Crystal, Space group, System, Functional, Remark, Result, experiment
Sr₃Ta₂TiO₉, #164, under uniaxial strain of -0.8% in the [112̄0] direction, HSE06, -, calculated band gap 0.00 eV, -
Ti₄PdCu, #65, -, r2SCAN, -, volume 15.7 Å³ per atom, -
Fe₃B, #121, biaxially strained by -1.2% in the (100) plane, PET-OMat-S (machine-learned potential), -, volume 9.5 Å³ per atom, -
Y3Hg2Al7, R-3m, -, LDA, doubtful: it includes the strain energy of another functional's geometry, formation energy -0.51 eV per atom, -
Ni₅Mn₂Sb, #139, -, r2SCAN, -, volume 12.2 Å³ per atom, -
ordered Zr₀.₅Ti₀.₅S₃, #2, -, BEEF-vdW, -, hole mass (harmonic mean over directions) 0.758 m_e, -
Hf₅TiC₄N₂, #12, -, r2SCAN, -, formation energy -1.48 eV per atom, -
MgBeSi₂As₄, #82, biaxially strained by -2% in the (001) plane, LAK, -, volume 21.2 Å³ per atom, -
AgZnGaS₃, #8, biaxially strained by -1% in the (001) plane, PBEsol, doubtful, hole mass (harmonic mean over directions) 1.005 m_e, -
VP, #109, -, PET-OMAD-S (machine-learned potential), -, volume 12.9 Å³ per atom, VP (P63/mmc): volume = 13.62 Å³/atom (diffraction)
Zn2PN3, Cmc21, +2% biaxial strain in the (001) plane, HSE06, -, calculated band gap 3.92 eV, "Zn2PN3 (Cmc21): optical gap = 3.7 eV (at an unstated temperature, by diffuse reflectance spectroscopy, on a powder)"
ordered Ga₀.₅Al₀.₅P, #115, pressurized to 2 GPa, r2SCAN, -, lattice constant a 3.836 Å; lattice constant c 5.419 Å; density 3.303 g/cm³; mean distance to the nearest neighbour 2.348 Å; mean distance from the Ga site to its 4 nearest neighbours 2.349 Å, -
FePtNi14, Amm2, -, PBEsol, -, bulk modulus 231 GPa, -
Sb₂Ga₂Se₃Te₃, #10, -, MS-B86bl, doubtful: it includes the strain energy of another functional's geometry, formation energy -0.15 eV per atom, -
InGaAlSb3, Cm, -3% uniaxial strain along [001], SevenNet-0 (machine-learned potential), -, "energy relative to the unstrained cell 2.799 meV/atom; uniaxial stress, positive in tension -0.896 GPa", -
C₅H₅Br₃GaN, #14, -, rVV10, -, bulk modulus 11 GPa, -
Co₂NiMoO₆, #146, -, SevenNet-0 (machine-learned potential), -, shear modulus (Hill average) 43.39 GPa; Young's modulus (Hill average) 117.9 GPa; elastic constant C11 205.0 GPa; elastic constant C12 118.0 GPa; elastic constant C13 106.8 GPa; elastic constant C33 185.2 GPa, -
MgZn₃Se₂Te₂, #25, -, TASK, -, mean electron effective mass 0.19 electron masses, -
Ni₂Si, #62, biaxially strained by -1.5% in the (100) plane, PBEsol, -, "density of states within about 0.4 eV of the Fermi level 0.391 states/eV per atom; mean in-plane stress, positive in tension -5.005 GPa", -
C₁₂H₁₂N₂Te₂, #2, -, r2SCAN+D3(BJ), -, volume 11.3 Å³ per atom, "volume = 11.63 Å³/atom (93 K, diffraction)"
Sb₄GaAs₅, #82, -, PBEsol, -, formation energy 0.14 eV per atom, -
ZnGaAsS, #160, biaxially strained by -1.6% in the (0001) plane, r2SCAN+D3(BJ)-ATM, -, volume 20.5 Å³ per atom, -
IrSbP, P21/c, "+1.6% biaxial strain in the (001) plane, other dimensions held", HSE06, doubtful, hole mass (harmonic mean over directions) 0.385 m_e, -
ZrFeCo4, F-43m, -2.4% biaxial strain in the (001) plane, PBEsol, -, "energy relative to the unstrained cell 14.22 meV/atom; mean in-plane stress, positive in tension -7.718 GPa", -